Calculated properties

HSE predicts that an arsenic-on-antimony substitution (AsSb) in Sb$_{2}$Se$_{2}$Te (space group R$\bar{3}$m) (1/14 substitution) (remark: doubtful: it includes the strain energy of another functional's geometry) has a substitution energy of 0.4 eV.

r²SCAN gives Hf2VN3 (space group P-3m1) (remark: doubtful) a lattice constant a of 3.150 Å, a lattice constant c of 7.461 Å, a density of 11.65 g/cm³, a mean distance to the nearest neighbour of 2.185 Å and a shortest distance between two atoms of 2.157 Å.

EAM (force field) predicts that Fe3PtPd2 (space group Pmmm) (remark: without LO-TO splitting) has a highest zone-center phonon frequency of 244 cm-1.

r2SCAN+D4 gives InGaO2 (space group R-3m) a volume of 13 Å³/atom.

HSE gives the (100) surface of Pb3SeTe2 (space group Pmmn) (4.5 Å film) an electron affinity of 3.3 eV.

r²SCAN gives the intermetallic Mn$_{6}$Ga$_{5}$Al (010) surface (space group Cmmm) (t$_{film}$ = 11.4 Å) a mean distance to the nearest neighbour of 2.655 Å, a distance between the film's outermost nuclei of 9.754 Å and a shortest distance between two atoms of 2.634 Å.

rVV10 gives a two-dimensional (2D) nanosheet of calcium diiodide (space group R$\bar{3}$m) (2 monolayers) a cleavage energy of 0.2 J/m2.

optB88-vdW gives Ir substituting for Hf in HfS3 (space group P21/m) (25% Ir) a net spin moment of the cell of 1 μB and a largest spin moment on one atom of 0.381 μB.

DFT-LDA gives Cd$_{2}$OTe (space group I$\bar{4}$2d) (remark: doubtful: it includes the strain energy of another functional's geometry) a formation energy of -0.7 eV/atom.

r²SCAN predicts that KAlC$_{2}$O$_{6}$ (space group R$\bar{3}$) has a formation energy of -2.1 eV/atom.

r2SCAN+rVV10 gives Ni substituting for Fe (12-fold site) in Fe5Al8 (space group I-43m) (1 in 10) a density of states within about 0.4 eV of the Fermi level of 0.384 states/eV per atom, a spin polarisation near the Fermi level of -36.75 %, a net spin moment of the cell of 14.72 μB and a largest spin moment on one atom of 2.249 μB.

SevenNet-l3i5 (machine-learned potential) gives the (110) surface of Zr2Ni2In (space group Cmmm) (15.0 Å film) a surface energy of 1.4 J/m2.

r²SCAN gives an aluminum-on-zinc substitution (AlZn) in intermetallic CaZn (space group R$\bar{3}$m) (1/14 substitution) a substitution energy of 0.0 eV.

r²SCAN predicts that a bismuth-on-germanium substitution (BiGe) in nickel copper germanide Ni$_{5}$CuGe$_{2}$ (space group Pbam) (1/8 substitution) has a substitution energy of 2.3 eV.

GGA-PBEsol predicts that Ti3MoRh2 (space group P4/mmm) has a bulk modulus of 201 GPa.

HSE gives the (100) surface of In3Al2P3As2 (space group Imm2) (6.1 Å film) a calculated smallest direct gap of 1.335 eV.

PET-OMat-S (machine-learned potential) gives intermetallic TaVRuAl (space group F$\bar{4}$3m) a longitudinal speed of sound in a polycrystal of 5.694 km/s, a transverse speed of sound in a polycrystal of 3.105 km/s and an elastic Debye temperature of 416.1 K.

vdW-DF-cx gives a neutral arsenic antisite on the gallium site (AsGa) (site 2 of 4) in In$_{2}$Ga$_{4}$As$_{5}$Sb (space group Pm) (supercell size: 24 atoms, reference: pure elements) (remark: doubtful: it includes the strain energy of another functional's geometry) a formation energy of 1.9 eV.

HSE gives the intermetallic WIrCo$_{2}$ (110) surface (space group Cmcm) (t$_{film}$ = 9.1 Å) a density of states within about 0.2 eV of the Fermi level of 0.423 states/eV per atom, a spin polarisation near the Fermi level of 6.24 % and a largest spin moment on one atom of 1.881 μB.

Experiment gives undoped Lu2Si2O7 (C2/m) an optical gap of 7.15 eV (10 K, exciton peak in synchrotron VUV luminescence excitation). SCAN+rVV10 predicts that a scandium-on-lutetium substitution (ScLu) in C-type lutetium disilicate (16.7% Sc-doped) has a calculated widest gap near the Fermi level of 5.172 eV and a calculated gap between filled and empty levels of 5.172 eV.

HISS gives the intermetallic NbRh$_{8}$ (110) surface (space group I4/mmm) (t$_{film}$ = 11.4 Å) (remark: doubtful: it includes the strain energy of another functional's geometry) a surface energy of 2.5 J/m2.

PET-OMat-S (machine-learned potential) predicts that the platinum palladium antimonide Pt$_{4}$Pd$_{3}$Sb (space group I4/mmm) has a shear modulus (Hill average) of 31.95 GPa, a Young's modulus (Hill average) of 90.62 GPa, an elastic constant C11 of 205.8 GPa, an elastic constant C12 of 173.9 GPa, an elastic constant C13 of 173.8 GPa and an elastic constant C33 of 201.8 GPa.

HSE predicts that the (10-10) surface of Co2Ni2Cu (space group P-3m1) (6.4 Å film) has a density of states within about 0.2 eV of the Fermi level of 0.283 states/eV per atom, a spin polarisation near the Fermi level of -10.55 % and a largest spin moment on one atom of 2.205 μB.

DFT-LDA predicts that a tin-on-lead substitution (SnPb) in plumbic oxide (space group Pnma) (1/8 substitution) (remark: doubtful: it includes the strain energy of another functional's geometry) has a substitution energy of -2.1 eV.

HSE predicts that a germanium-on-cobalt substitution (GeCo) in cobalt aluminum silicide Co$_{2}$AlSi$_{2}$ (space group P$\bar{3}$m1) (1/12 substitution) (remark: doubtful: it includes the strain energy of another functional's geometry) has a substitution energy of 2.5 eV.

rVV10 gives a two-dimensional (2D) nanosheet of Ga$_{4}$Se$_{3}$S (space group C2/m) (3 monolayers) a mean electron effective mass of 0.14 m_e.

r2SCAN0 gives Bi substituting for Sb (site 1 of 4) in Ga5Al3As4Sb4 (space group Cm) (1 in 8) a calculated widest gap near the Fermi level of 1.506 eV and a calculated gap between filled and empty levels of 1.506 eV.

In experiments on undoped AlF3 (R-3c), the band gap is 11.0 eV (approximate value). GW (G0W0@r2SCAN) gives a gallium-on-aluminum substitution (GaAl) in cubic aluminium trifluoride (1/16 substitution) a calculated widest gap near the Fermi level of 12.44 eV and a calculated gap between filled and empty levels of 12.44 eV.

HSE06+D3 gives an atomically thin sheet of PbCdI₄ (space group C2/m) (1L) a calculated smallest direct gap of 3.410 eV and a hole mass (harmonic mean over directions) of 0.819 m_e.

Measurements on bulk SnCl2 (Pnma) find a band gap of 3.9 eV. DFT-LDA predicts that a two-dimensional (2D) nanosheet of tin dichloride (space group C2/m) (2 monolayers) has a calculated band gap of 2.2 eV.

DFT-LDA gives the dimagnesium tricarbide (010) surface (space group C2/m) (t$_{film}$ = 7.0 Å) an electron affinity of 2.9 eV.

HSE gives the (100) surface of Al5P4Sb (space group I-4) (17.7 Å film) an electron affinity of 4.2 eV.